First-principles data

Q: What does HSE06 hybrid DFT give for Cr₂NiAu (P4/mmm, No. 123) (ε_[110] = +2.4%, uniaxial)?
A: The N(E) within ~0.4 eV of EF is 0.380 states/eV per atom, the spin polarization near the Fermi level is -10.46 % and the maximum spin magnetic moment on a single atom is 3.910 Bohr magnetons.

Q: What does r2SCAN meta-GGA give for PtCu6 (Fmmm)?
A: The volume per atom is 12 Å3/atom.

Q: What does DFT (PBEsol) give for ordered ZrSi₁.₅Ge₁.₅C (R3m, No. 160)?
A: The volume per atom is 18 Å3/atom.

Task: estimate the HSE06@PBE result for BaCd₂P₂ (P-3m1, No. 164) (-3% biaxial strain parallel to (11-20)).
Answer: calculated Eg^dir 1.459 eV
When unstrained BaCd2P2 (P-3m1) is measured, the band gap is 1.46 eV (powder, photoluminescence).

Task: estimate the DFT (PBEsol) result for ordered Zr₀.₅Hf₀.₅PdSi₂ (Pm, No. 6).
Answer: N(E) within ~0.2 eV of EF 0.371 states/eV per atom

Task: estimate the r2SCAN meta-GGA result for LiCuZnHfS4 (P222) (+2% uniaxial strain along [010]).
Answer: calculated Eg^dir 1.737 eV

Task: estimate the PET-OMAD-S (machine-learned potential) result for AlTa₄W₅ (P4/mmm, No. 123).
Answer: ΔEf 0.0 eV atom⁻¹

Q: What does MACE-MPA-0 (machine-learned potential) give for NiSiP2 (P-4m2) (+1% biaxial strain in the (001) plane)?
A: The strain energy Es is 0.528 meV/atom and the avg. in-plane stress (+ = tension) is 0.502 GPa.

Task: estimate the optB88-vdW result for In₃NP₂ (P3m1, No. 156) (remark: doubtful: it includes the strain energy of another functional's geometry).
Answer: ΔEf 0.0 eV atom⁻¹

Q: What does PBEsol+DMFT give for TiMnFeGa (P-43m)?
A: The calculated band-gap energy is 0.0 eV.

Q: What does DFT (PBEsol) give for Cd4SSe2Te (P4/mmm) (at 4.5 GPa)?
A: The calculated band-gap energy is 0.0 eV.

Q: What does LAK give for RaCaScSbO₆ (F-43m, No. 216) (remark: doubtful)?
A: The reciprocal of the direction-averaged inverse hole effective mass is 1.314 m0.

Q: What does PET-OMat-S (machine-learned potential) give for Ba₂Li₆In (P-3m1, No. 164) (ε_[0001] = -1.5%, uniaxial)?
A: The volume per atom is 29 Å3/atom.

Q: What does r2SCAN meta-GGA give for K₂CdSnBr₆ (R3, No. 146)?
A: The Debye characteristic temperature from elastic data is 139.5 K.

Q: What does HSE06 hybrid DFT give for ordered Mg₀.₅Zn₀.₅Te₀.₁₂₅S₀.₁₂₅Se₀.₇₅ (Cm, No. 8)?
A: The calculated band-gap energy is 2.4 eV.

Task: estimate the DFT (PBEsol) result for Na4HClBr2 (P2/m).
Answer: ⟨dNN⟩ (Na site, 6-fold coordination) 2.827 Å

Task: estimate the r2SCAN+D3(BJ)-ATM result for C₁₀H₈N₂S (P-1, No. 2) (at 4.5 GPa).
Answer: reciprocal of the direction-averaged inverse hole effective mass 2.504 m0

Task: estimate the HSE06 hybrid DFT result for InYSe2 (C2/c).
Answer: calculated band-gap energy 0.0 eV

Task: estimate the r2SCAN+D3(BJ) result for HfSn3S5Te3 (P3m1).
Answer: density ρ 5.698 g/cm3, average nearest-neighbor distance ⟨dNN⟩ 2.668 Å, a-axis length 3.791 Å, unit cell dimension c 25.23 Å and ⟨dNN⟩ (Hf site, 3-fold coordination) 2.537 Å

Q: What does HSE06 hybrid DFT give for brookite TiO₂ (Pbca, No. 61)?
A: The calculated band-gap energy is 3.8 eV.
When it is measured, the band gap is 3.2 eV (brookite, approximate).

Q: What does r2SCAN meta-GGA give for Sr₃Ga₂Cu₂O₅Se₂ (I4/mmm, No. 139) (ε_[100] = +1%, uniaxial)?
A: The volume per atom is 15 Å3/atom.

Task: estimate the rMS-RPBEl result for PbGeSi (P-3m1, No. 164).
Answer: N(E) within ~0.2 eV of EF 0.433 states/eV per atom

Q: What does HSE06 hybrid DFT give for Sc₄CoCu₃ (P4/mmm, No. 123)?
A: The elastic tensor component C13 is 58.22 GPa, the elastic tensor component C33 is 140.9 GPa, the elastic tensor component C44 is 48.08 GPa, the maximum spin magnetic moment on a single atom is 1.665 Bohr magnetons, the νH is 0.278 and the longitudinal wave velocity of the polycrystalline aggregate is 5.333 km s⁻¹.

Q: What does PET-MAD-S 1.6 (machine-learned potential) give for Cd₃PbSe₄ (Pm-3m, No. 221) (in the Cd₃PbS₄ lattice)?
A: The bulk modulus is 98 GPa.

Task: estimate the DFT-LDA result for rock-salt CaO (ε_[110] = +2.4%, uniaxial).
Answer: calculated Eg^dir 3.784 eV
Experiment gives unstrained CaO (NaCl type, Fm-3m) a smallest direct gap of 6.88 eV (single crystal, 2 K, direct gap at X point).

Q: What does HSE06 hybrid DFT give for Nb2ZnAl3 (R-3m) (remark: without LO-TO splitting)?
A: The highest Γ-point phonon frequency is 528 cm^-1.

Task: estimate the DFT (PBEsol) result for Ti₂Ta₃Hf₃ (Immm, No. 71).
Answer: volume per atom 19 Å3/atom

Q: What does rSCAN give for CN (Pnnm, No. 58) (at 8 GPa) (remark: doubtful: the k-points may have missed a band edge, or a crossing of bands)?
A: The calculated band-gap energy is 4.3 eV.

Q: What does r2SCAN meta-GGA give for Zr2TiNi4Si4 (Imm2)?
A: The ΔEf is -0.9 eV atom⁻¹.

Task: estimate the DFT (PBEsol) result for In4GeBi2Te (I-42m) (on the lattice of In4GeSb2Te).
Answer: bulk modulus 48 GPa

Q: What does MACE-MPA-0 (machine-learned potential) give for In₂GaP₂As (I4mm, No. 107)?
A: The ΔEf is 0.0 eV atom⁻¹.

Task: estimate the vdW-DF2 result for TaVS₄ (C2/m, No. 12).
Answer: N(E) within ~0.4 eV of EF 0.450 states/eV per atom, spin polarization near the Fermi level -29.65 % and maximum spin magnetic moment on a single atom 1.111 Bohr magnetons